At the DFT (PBE) level, monoclinic MoReP₂Cl₂ (Cm) (-4.5% biaxial strain in the (100) plane, other dimensions held) shows an electronic DOS in a window of about ±0.2 eV centered on the Fermi energy of 0.461 states/eV per atom. According to r2SCAN meta-GGA, rhombohedral BaAl₂B₂O₇ (R32) (+3% biaxial strain in the (0001) plane) (remark: doubtful) has a mh* (harmonic average over directions) of 7.332 m₀. According to PBE+U, triclinic BaV₂Ga₂O₇ (P1) has a ΔEf of -2.37 eV per atom. At the WC level, cubic Si₃P₄ (I4̄3d) (remark: doubtful) shows an electronic DOS in a window of about ±0.4 eV centered on the Fermi energy of 0.281 states/eV per atom. At the PET-OMat-S (machine-learned potential) level, tetragonal AlTaO₄ (I4₁md) (-1.5% biaxial strain in the (001) plane) shows a V/N of 10.4 Å3/atom. In the lab, unstrained AlTaO4 (C2/m) shows a volume of 11.73 Å³/atom (diffraction). At the MACE-MPA-0 (machine-learned potential) level, FeIr6Pt (P4/mmm) shows a V/N of 14.3 Å3/atom. According to DFT-LDA, HgZnS2 (R3m) (at 6 GPa) has a theoretical lowest direct bandgap of 0.498 eV. According to DFT-LDA, GaAl4Sb5 (Cm) (+2.4% biaxial strain in the (100) plane, other dimensions held) has a conduction-band effective mass of 0.03 m₀. According to GLLB-SC, orthorhombic BeBrCl (Ima2) (-2% uniaxial strain along [001]) has a conduction-band effective mass of 0.56 m₀. According to DFT (PBE), Cs₂AgInCl₆ double perovskite (at 2 GPa) has an a of 10.42 angstrom, a theoretical density of 4.115 g/cc, a nearest-neighbor distance averaged over all atoms of 2.781 angstrom, a shortest Cl–neighbor distance in the first coordination shell of 2.537 angstrom, a maximum distance from Cl to its first-shell neighbors of 2.673 angstrom and a volume strain εV of -6.394 %. Experiment gives Cs2AgInCl6 (cubic double perovskite (elpasolite), Fm-3m) at ambient pressure a = 10.47 Å (300 K, powder XRD). At the MACE-MPA-0 (machine-learned potential) level, hexagonal HfN (P6₃/mmc) shows a minimum optical phonon frequency ω_min at the Γ point (imaginary modes negative) of 80.18 cm-1. According to PBE+D3, cubic Na₂O (Pn3̄m) (on the lattice of Ag2O) has a theoretical lowest direct bandgap of 0.767 eV. At the PET-OMat-S (machine-learned potential) level, PdSi (P213) shows a V/N of 14.5 Å3/atom. Measurements on PdSi (Pnma) find a volume of 14.51 Å³/atom (diffraction). At the r2SCAN meta-GGA level, willemite-II Si₃N₄ (I4̄3d) (at 16 GPa) shows a minimum optical phonon frequency ω_min at the Γ point (imaginary modes negative) of 288.1 cm-1. According to DFT (PBEsol), orthorhombic CoCu₃ (Cmmm) has a K0 of 180 GPa. According to PBE+D3(BJ), hexagonal TiReS₂Se₂ (P6̄m2) (on the lattice of WReS2Se2) has a nearest-neighbor distance averaged over all atoms of 2.455 angstrom and a mean distance between the titanium site and the 6 closest atoms of 2.519 angstrom. According to PBE+D3(BJ), monoclinic Sn₄S₅Te₃ (Cm) (+1.5% biaxial strain in the (100) plane) has an a of 25.03 angstrom, a cell parameter along the b axis of 3.865 angstrom, a cell length c of 6.716 angstrom, a theoretical density of 5.357 g/cc, a nearest-neighbor distance averaged over all atoms of 2.698 angstrom and a shortest S–neighbor distance in the first coordination shell of 2.604 angstrom. According to r2SCAN meta-GGA, orthorhombic SnGeN₂ (Ima2) (+1.5% biaxial strain in the (001) plane, other dimensions held) has a conduction-band effective mass of 0.27 m₀. According to DFT (PBE), trigonal Mg₃Bi₂ has a V/N of 29.1 Å3/atom. According to DFT (PBEsol), InGaNSb (Pmm2) has a K0 of 76 GPa. According to DFT (PBEsol), rhombohedral LaY₃O₆ (R3) (-1.2% biaxial strain in the (0001) plane) has a theoretical lowest direct bandgap of 4.641 eV. According to DFT (PBEsol), hexagonal LaRu₃As₂ (P6/mmm) (+1.6% biaxial strain in the (0001) plane) has an a of 5.745 angstrom, a cell length c of 3.655 angstrom, a theoretical density of 9.410 g/cc, a nearest-neighbor distance averaged over all atoms of 2.609 angstrom, a shortest La–neighbor distance in the first coordination shell of 3.317 angstrom and a maximum distance from La to its first-shell neighbors of 3.655 angstrom. According to SCAN, hexagonal AgAl (P6̄m2) (-1.6% biaxial strain in the (0001) plane) has an electronic DOS in a window of about ±0.2 eV centered on the Fermi energy of 0.218 states/eV per atom, a mean Fermi velocity ⟨vF⟩ of 10.25 10⁵ m/s and an average in-plane normal stress (+ tensile, − compressive) of -2.475 GPa. According to DFT (PBE), monoclinic NaSc₂AgO₄ (C2/m) has a mh* (harmonic average over directions) of 1.768 m₀. According to SevenNet-0 (machine-learned potential), monoclinic KCrAs₂O₇ (C2) (-1.5% biaxial strain in the (001) plane) (remark: doubtful: the cells may differ in a second way, such as a distortion that only some of them made, so their differences needn't come from the stated change) has a strain energy per atom of 3.518 meV per atom and an average in-plane normal stress (+ tensile, − compressive) of -0.411 GPa. At the PBE+D3(BJ) level, trigonal WMoSe₂Te₂ (P3m1) (at 1.5 GPa) shows a volume strain εV of -2.650 %. At the GFN1-xTB (tight binding) level, 4H-Ag (P63/mmc) shows a G_VRH of 25.39 GPa, an E_VRH of 70.85 GPa, a single-crystal elastic constant C11 of 146.4 GPa, a single-crystal elastic constant C12 of 98.69 GPa, a single-crystal elastic constant C13 of 90.56 GPa and a single-crystal elastic constant C33 of 160.1 GPa. Experiment gives Ag (Fm-3m) a shear modulus of 29 GPa (polycrystal, cast block, average over directions, torsion) and a Young's modulus of 83 GPa (polycrystal, annealed, commercial purity). According to DFT (PBEsol), orthorhombic LuHf₂Zr (Pmm2) has an a of 3.219 angstrom, a cell parameter along the b axis of 5.074 angstrom, a cell length c of 5.597 angstrom, a theoretical density of 11.32 g/cc and a nearest-neighbor distance averaged over all atoms of 3.131 angstrom. According to r2SCAN+rVV10, trigonal PbGe₂C (P3m1) (at 2 GPa) has a volume strain εV of -2.513 %. According to DFT (PBEsol), monoclinic YSc₄In₂N₇ (Cm) (+1.2% uniaxial strain along [010]) has an a of 14.06 angstrom, a cell parameter along the b axis of 3.292 angstrom, a cell length c of 7.885 angstrom, a theoretical density of 5.834 g/cc, a nearest-neighbor distance averaged over all atoms of 2.244 angstrom and a shortest In–neighbor distance in the first coordination shell of 2.229 angstrom. At the PET-MAD-S 1.6 (machine-learned potential) level, orthorhombic GeSi₅ (Amm2) shows a ΔEf of 0.02 eV per atom. At the PET-OMat-S (machine-learned potential) level, PdNiZn2 (P4/mmm) (+0.8% uniaxial strain along [110]) shows a V/N of 13.3 Å3/atom.